Pt3ZrSe5Te3 [P3m1] was studied in SCAN+rVV10 (remark: doubtful: it includes the strain energy of another functional's geometry), where its enthalpy of formation equals -0.6 eV per atom.
Cd6PbS3Se4 [R3m] was studied in DFT-r2SCAN, where its enthalpy of formation equals -0.7 eV per atom.
Within DFT-HSE06, ScAgSe2 [P4_2/m] is found to have a B_0 of 8 GPa.
Ni7Ge2Si2 [P3m1] (at 3 GPa) was studied in DFT-r2SCAN, where its cell volume per atom equals 12 Å³/atom.
wurtzite mercury sulfide was studied in PET-OMat-S (machine-learned potential), where its cell volume per atom equals 27 Å³/atom. As measured, HgS (F-43m) has a volume of 25.05 Å³/atom (diffraction).
Within MACE-MPA-0 (machine-learned potential), Sr4MgS5 [I4/mmm] is found to have an enthalpy of formation of -1.9 eV per atom.
Ga4Co3Pt [R3] (no spin) was studied in DFT-r2SCAN, where its cell volume per atom equals 13 Å³/atom.
lithium indium oxide [R-3m] was studied in optPBE-vdW, where its cell volume per atom equals 14 Å³/atom.